HSEsol gives ordered Mo0.25W0.75 in Immm ((010) in-plane biaxial strain of +1%) a near-Fermi-level density of states (DOS, window half-width ≈ 0.2 eV) of 0.346 states/eV per atom, a mean Fermi speed of 8.627 10⁵ m/s, an E(ε) − E(0) of 5.618 meV/atom and a mean biaxial stress (tension positive) of 5.740 GPa.
DFT (PBEsol) predicts that Co2Al2Si in P-3m1 has a near-Fermi-level density of states (DOS, window half-width ≈ 0.2 eV) of 0.609 states/eV per atom, a G_VRH of 100.8 GPa, an E_VRH of 253.1 GPa, an elastic stiffness coefficient c11 of 303.2 GPa, an elastic stiffness coefficient c12 of 136.1 GPa and an elastic stiffness coefficient c13 of 90.66 GPa.
BEEF-vdW predicts that NiPTe in P3m1 has a near-Fermi-level density of states (DOS, window half-width ≈ 0.2 eV) of 0.440 states/eV per atom and a mean Fermi speed of 6.645 10⁵ m/s.
sX-LDA predicts that Ti3Ru in Immm has a near-Fermi-level density of states (DOS, window half-width ≈ 0.2 eV) of 0.847 states/eV per atom and a mean Fermi speed of 3.228 10⁵ m/s.
DFT-LDA predicts that Ag3Al in Pmm2 (on the lattice of Ag3In) (remark: doubtful: the k-mesh, or the interpolation on it, may be too coarse) has a near-Fermi-level density of states (DOS, window half-width ≈ 0.2 eV) of 0.313 states/eV per atom.
TPSS predicts that ordered Ge0.1Sn0.9 in R3m has a near-Fermi-level density of states (DOS, window half-width ≈ 0.2 eV) of 0.071 states/eV per atom.
As measured, PtMn3 (Pm-3m) has an ordered moment of 3 μB (for Mn, give or take 0.3, at 77 K, by neutron diffraction, on a powder). DFT (r2SCAN) predicts that PtMn3 in Pm-3m has a near-Fermi-level density of states (DOS, window half-width ≈ 0.2 eV) of 0.826 states/eV per atom, a mean Fermi speed of 3.740 10⁵ m/s, a spin polarisation in the vicinity of the Fermi level of -11.32 % and a largest single-site spin moment (m_max) of 3.428 Bohr magnetons.
DFT (r2SCAN) gives GaVHf in Imma a near-Fermi-level density of states (DOS, window half-width ≈ 0.2 eV) of 0.922 states/eV per atom, a direction-averaged Drude plasma frequency of 3.161 eV and a direction-averaged ρλ of 13.47 10⁻¹⁶ Ω m².
DFT (PBEsol) gives PtTa3N in Pm-3m a near-Fermi-level density of states (DOS, window half-width ≈ 0.2 eV) of 0.716 states/eV per atom, a G_VRH of 103.3 GPa, an E_VRH of 276.0 GPa, an elastic stiffness coefficient c11 of 437.1 GPa, an elastic stiffness coefficient c12 of 201.5 GPa and an elastic stiffness coefficient c44 of 94.61 GPa.
DFT (PBEsol) gives InBaSiF in P4/nmm a near-Fermi-level density of states (DOS, window half-width ≈ 0.2 eV) of 0.119 states/eV per atom, a G_VRH of 20.50 GPa, an E_VRH of 53.59 GPa, an elastic stiffness coefficient c11 of 88.53 GPa, an elastic stiffness coefficient c12 of 41.68 GPa and an elastic stiffness coefficient c13 of 29.58 GPa.
r2SCAN+SOC gives ZnNb2Hf2 in I4/mmm a near-Fermi-level density of states (DOS, window half-width ≈ 0.2 eV) of 0.976 states/eV per atom.
hybrid DFT (HSE06) predicts that Ga3ZrHf2 in Cmmm has a near-Fermi-level density of states (DOS, window half-width ≈ 0.2 eV) of 0.503 states/eV per atom, a G_VRH of 64.65 GPa, an E_VRH of 163.6 GPa, a ν (Hill average) of 0.265, a longitudinal sound speed in the polycrystalline material of 4.524 km/s and a polycrystalline transverse sound velocity of 2.558 km/s.